Computed values

KBaNiUO6 in P4/nmm was studied in r²SCAN+U, where its net moment equals 0.0 μB/atom. Within r²SCAN+rVV10, KPd2InGe in P4/nmm is found to have a mean surface energy of the equilibrium shape of 0.40 J/m², a share of the equilibrium shape on its main form of face of 62 %, a flatness of the equilibrium shape of 3.06, an elongation of the equilibrium shape of 1, a sphericity of the equilibrium shape of 0.72 and a formation energy of a 5 nm particle of -0.304 eV per atom. Cu3AuZn2 in C2/m was studied in r2SCAN, where its bulk modulus equals 141 GPa. Within HSE06, Al3As5O12 in R3 is found to have an energy of formation of -1.8 eV/atom. Within r2SCAN, TiFe4Si3 in Im-3m is found to have a net moment of 0.0 μB/atom. Within PBEsol, a (105)-oriented MoC surface in Immm is found to have a work function of 4.7 eV. As measured, MoC (phase not stated) has a work function of 3.8 eV. TiO2-II in Pbcn was studied in r²SCAN+rVV10, where its bulk modulus equals 233 GPa. In experiments on TiO2 (Pbcn), the bulk modulus is 206 GPa (quasi-hydrostatic compression in a laser-heated diamond anvil cell). a (111)-oriented HfPt5Si surface in P4/mmm was studied in r2SCAN, where its work function equals 4.9 eV. La2InGe2 in P4/mbm was studied in r2SCAN, where its volume equals 27 Å³/atom. Within r2SCAN, Ni3Pd2 in R-3m is found to have a volume of 13 Å³/atom. Ge3As4 in P-43m was studied in HSE06, where its computed least direct gap equals 0.72 eV, its computed band gap with spin-orbit coupling equals 0.62 eV, its density equals 5.27 g/cm³ and its energy above competing phases equals 64 meV/atom. ordered Cs0.5Rb0.5CO2 in Pnma was studied in HSE06, where its computed least direct gap equals 4.81 eV and its computed band gap with spin-orbit coupling equals 4.78 eV. CsSrMnCrN4 in Pbcm was studied in PBEsol, where its bulk modulus equals 56 GPa. Nb5Re2Os in I4/mmm was studied in r2SCAN, where its energy of formation equals -0.3 eV/atom. Bi4MgO9 in P2/c was studied in r2SCAN, where its density equals 8.37 g/cm³, its energy above competing phases equals 68 meV/atom and its cohesive energy equals 3.90 eV/atom. Within r²SCAN, harmonic, Ru2Si3 in Pbcn is found to have a lowest optical phonon at Γ (negative if imaginary) by r2SCAN of 74 cm⁻¹, a highest phonon at Γ without the LO shift by r2SCAN of 512 cm⁻¹, a lowest phonon among the waves that double the cell (negative if imaginary) by r2SCAN of 57 cm⁻¹, a most imaginary phonon (negative, or 0 if there is none) by r2SCAN of 0 cm⁻¹, a top of the phonon spectrum by r2SCAN of 515 cm⁻¹ and a mean phonon frequency by r2SCAN of 279 cm⁻¹. The (331) surface of SrZn12 in Fm-3c was studied in r2SCAN, where its surface energy equals 1.1 J/m2. KMn4O8 in I4/m was studied in PBEsol, where its bulk modulus equals 161 GPa. a (10-12)-oriented HoScB4 surface in P6/mmm was studied in r2SCAN, where its surface energy equals 2.2 J/m2. Within r2SCAN, the (010) surface of orthorhombic LaYO3 in Pnma is found to have a surface energy of 1.1 J/m2. Within r2SCAN, K2Pt in I4/mcm is found to have a density of 4.76 g/cm³, a cohesive energy of 2.47 eV/atom and a states at Fermi level of 0.42 per eV per atom. Within r2SCAN, the (001) surface of Pb3ZrTi2O9 in Pmm2 (remark: may be polar) is found to have a surface energy of 1.4 J/m2. Within the study of a defect (r²SCAN+rVV10, against HSE06's band edges), interstitial H in Si2BC2P in Cmc21 is found to have a defect's formation energy in mid-gap, under the growth that favours it of 2.40 eV. KZrBi in I4/mmm was studied in r²SCAN+rVV10, where its net moment equals 0.0 μB/atom. Within the study of doping limits (r²SCAN, against HSE06's band edges), Nb4FeOs3Sb4 in P-43m is found to have a p-type doping limit above the valence-band top of -0.11 eV and a n-type doping limit below the conduction-band bottom of -0.39 eV. ZnMnAs2O7 in P2_1/c was studied in r²SCAN+U, where its free energy of adsorbed OH equals 1.20 eV, its overpotential of oxygen evolution equals 0.90 V and its free energy of the step from OH to O equals 2.13 eV. Within r2SCAN, KY3Si4 in Pmmn is found to have a computed band gap of 0.0 eV. The (100) surface of Au4Ge3P5 in P1 was studied in RPBE, where its adsorption energy of H by RPBE equals -0.32 eV, its adsorption energy of Cl by RPBE equals -0.99 eV and its adsorption energy of H less that of Cl by RPBE equals 0.67 eV. Within r2SCAN, a (311)-oriented MgTaCoZn surface in F-43m (spin-restricted) (remark: perhaps lowered by a distortion) is found to have a surface energy of 1.6 J/m2. monoclinic InGaO3 in C2/m was studied in HSE06, where its complexity factor of the electrons in HSE06 equals 1, its electron mass in HSE06, in the lightest direction equals 0.25 mₑ, its electron mass in HSE06, in the heaviest direction equals 0.27 mₑ, its assured complexity factor of the electrons in HSE06 equals 1, its assured density-of-states mass of the electrons in HSE06 equals 0.26 mₑ and its least vertical distance from the electrons' band to the next, near its edge, in HSE06, up to 5 eV equals 3.88 eV. Within r2SCAN, TaNb5C6 in P6_3/mcm is found to have a shear modulus of 209 GPa and a Young's modulus of 513 GPa. Within LDA, BaLuYSn2Se in Pmmn is found to have an energy of formation of -1.2 eV/atom.